Compound & Symmetry & System & Method & Remark & Result & observed \\
\hline
rhombohedral As2Te3 & - & +1.6% uniaxial strain along [0001] & SCAN+rVV10 & - & V/N 27.9 Å3/atom & unstrained As2Te3 (C2/m): volume 28.35 Å³/atom (300 K, diffraction) \\
triclinic C5H4N2O3Se2 & P-1, #2 & - & r²SCAN+D3(BJ)-ATM & - & hole effective mass (harmonic mean over directions) 2.268 m0 & - \\
rhombohedral Sc2Y2GaN5 & R-3m, #166 & - & r2SCAN meta-GGA & - & E_f -1.61 eV per atom & - \\
orthorhombic MgTi2O4 & Cmcm, #63 & +1.5% biaxial strain in the (001) plane & r2SCAN meta-GGA & - & a-axis length 2.922 angstrom; lattice parameter b 9.725 angstrom; c-axis length 9.818 angstrom; ρ 4.381 g/cm³; average nearest-neighbor distance 2.033 angstrom; minimum distance from Mg to its nearest neighbors 2.073 angstrom & unstrained MgTi2O4 (spinel, Fd-3m): density 4.05 g/cm³ (pycnometry) \\
LiCl & Pm-3m & - & HSE06@PBE & - & calculated band gap Eg 5.79 eV & LiCl (rock salt, Fm-3m): band gap 9.4 eV (mostly low-temperature values) \\
tetragonal Ga4P3Bi & I-42m, #121 & - & GLLB-SC & - & average electron effective mass 0.07 m0 & - \\
orthorhombic Y9ZnGa2 & Cmmm, #65 & - & r2SCAN meta-GGA & - & N(E) within ~0.4 eV of EF 1.114 states/eV per atom & - \\
Zr4PtIn2Ga & I4mm & - & DFT (PBEsol) & - & V/N 19.6 Å3/atom & - \\
trigonal Zr3TaSi2 & P-3m1, #164 & - & PET-OMat-S (machine-learned potential) & - & bulk modulus B 133 GPa & - \\
Ga3AlP2SbAs & P1 & at 1 GPa & r2SCAN meta-GGA & - & calculated minimum direct band gap 0.659 eV & - \\
trigonal Sc3Pd2Cu & P-3m1, #164 & - & DFT (PBEsol) & - & N(E) within ~0.4 eV of EF 0.741 states/eV per atom; isotropic shear modulus μ (Hill approximation) 39.19 GPa; Hill Young's modulus EH 105.6 GPa; elastic stiffness coefficient c11 173.6 GPa; elastic stiffness coefficient c12 90.01 GPa; elastic stiffness coefficient c13 82.73 GPa & - \\
rhombohedral LiSc2NbO6 & R3, #146 & - & MACE-MPA-0 (machine-learned potential) & - & V/N 12.0 Å3/atom & - \\
cubic ZrNiCuIn & F-43m, #216 & - & r2SCAN meta-GGA & - & N(E) within ~0.2 eV of EF 0.404 states/eV per atom; average vF 4.149 10⁵ m/s & - \\
C4H6 & C2/m & - & SCC-DFTB+LJ (tight binding) & doubtful & average electron effective mass 3.77 m0 & - \\
monoclinic Hf5TiRh8In2 & P2/m, #10 & - & HISS & - & calculated band gap Eg 0.00 eV & - \\
cubic Hf2Co6B & Fm-3m, #225 & -1.5% biaxial strain in the (001) plane & MACE-MPA-0 (machine-learned potential) & - & total energy per atom referenced to zero strain 4.750 meV atom⁻¹; half-trace of the in-plane stress tensor (compression negative) -4.317 GPa & - \\
trigonal Sn3Pt2S10 & P-3m1, #164 & - & r2SCAN meta-GGA & doubtful: it includes the strain energy of another functional's geometry & E_f -0.47 eV per atom & - \\
cubic RuAu7 & Fm-3m, #225 & on the lattice of RuIr7 & LDA (VWN) & - & net magnetic moment μ 0.00 μB per atom & - \\
orthorhombic BeHgGe2P4 & Aem2, #39 & - & B3LYP & doubtful: it includes the strain energy of another functional's geometry & total energy with respect to the I-4-ordered phase 27.94 meV atom⁻¹ & - \\
orthorhombic Bi2GeO5 & Cmc21, #36 & +2% biaxial strain in the (100) plane & DD-r²SCANH & - & calculated band gap Eg 4.15 eV & Bi2GeO5 (orthorhombic, Cmc21): optical gap 3.35 eV (powder, nanostructure, from absorption edge near 370 nm, nanosheet microflowers, UV-vis diffuse reflectance) \\
trigonal Sn2Mg2SeTe3 & P3m1, #156 & - & r²SCAN+rVV10 & - & hole effective mass (harmonic mean over directions) 0.604 m0 & - \\
rhombohedral CaSiBr6 & R-3, #148 & - & r2SCAN meta-GGA & doubtful & hole effective mass (harmonic mean over directions) 2.540 m0 & - \\
HfZrO4 & I41/a & - & r2SCAN meta-GGA & - & calculated band gap Eg 4.84 eV & - \\
triclinic C10H12N2Se4 & P-1, #2 & - & r²SCAN+D3(BJ) & doubtful & hole effective mass (harmonic mean over directions) 2.294 m0 & - \\
monoclinic CCl2OS & P21/c, #14 & - & vdW-DF2 & - & V/N 21.8 Å3/atom & volume 22.16 Å³/atom (130 K, diffraction) \\
monoclinic Li2Sc2SiS6 & Cc, #9 & - & DFT (PBEsol) & - & ε(0) 10.0 & - \\
rhombohedral As2Ga2S3Te3 & R3m, #160 & +1% biaxial strain in the (0001) plane & LAK & - & calculated band gap Eg 0.00 eV & - \\
monoclinic InGeBi & Cm, #8 & - & PET-OMat-S (machine-learned potential) & - & E_f 0.15 eV per atom & - \\
tetragonal Ba4Si3O10 & I4/mmm, #139 & - & r2SCAN meta-GGA & - & V/N 12.1 Å3/atom & - \\
rhombohedral Cd3HgS2Se2 & R3m, #160 & - & DFT-LDA & doubtful: it includes the strain energy of another functional's geometry & E_f -0.51 eV per atom & - \\
monoclinic FeCo6Pt7 & C2/m, #12 & +2% biaxial strain in the (001) plane & PET-OMat-S (machine-learned potential) & - & total energy per atom referenced to zero strain 9.543 meV atom⁻¹; half-trace of the in-plane stress tensor (compression negative) 5.571 GPa & - \\
orthorhombic WNb2Pt & Amm2, #38 & on the lattice of WMo2Pt & HSE03 & doubtful: a control may not isolate what it is meant to, or may not be quite as described & N(E) within ~0.2 eV of EF 0.699 states/eV per atom & - \\